Simulation summary

r2SCAN+rVV10 gives CdTe (without spin polarization) a volume of 34.8 Å³ per atom. When CdTe (F-43m) is measured, the volume is 34.01 Å³/atom (diffraction).